Compound	Space group	Functional	Remark	Enthalpy of formation [eV/atom]	expt.
CrPt9Cu2	P4/mmm	MACE-MPA-0 (machine-learned potential)	-	-0.16	-
hexagonal PbPtNb	P$\bar{6}$2m	PET-OMAD-S (machine-learned potential)	-	0.08	-
Ba3CaTi4O10	I4/mmm	MACE-MPA-0 (machine-learned potential)	-	-2.94	-
tetragonal distrontium iridium tetroxide (Sr$_{2}$IrO$_{4}$)	I4/mmm	PBEsol	doubtful	-2.03	-
MgAu4As2	P42/mnm	PBEsol	-	0.01	-
hexagonal cerium(III) oxyfluoride (CeOF)	P6$_{3}$/mmc	PBEsol	-	-3.21	-
monoclinic ordered Si$_{2}$Se$_{2.5}$S$_{0.5}$	C2/m	r2SCAN-L	doubtful: it includes the strain energy of another functional's geometry	-0.11	-
PuGa	Cmmm	PBEsol	-	-0.51	-
monoclinic As$_{4}$Te$_{5}$	P2$_{1}$/m	rev-vdW-DF2	-	0.10	-
hexagonal GaNiTa	P$\bar{6}$2m	rSCAN	doubtful: it includes the strain energy of another functional's geometry	-0.36	-
orthorhombic Pt$_{3}$V	Pmmn	r2SCAN+rVV10	-	-0.49	Pt3V (I4/mmm): formation enthalpy -110 kJ/mol (direct synthesis calorimetry at 1473 K)
orthorhombic Sn$_{4}$Ca$_{2}$Sr	Immm	AM05	-	-0.58	-
Pt3NiTe8	R-3m	LDA	doubtful: it includes the strain energy of another functional's geometry	-0.18	-
tetragonal Zn$_{2}$Os$_{2}$LaC	P4/mmm	OFR2	-	-0.22	-
tetragonal Pb$_{2}$PtLaSi	I4mm	AM05	-	-0.46	-
BaMgNH	P63mc	PET-MAD-S 1.6 (machine-learned potential)	-	-0.59	-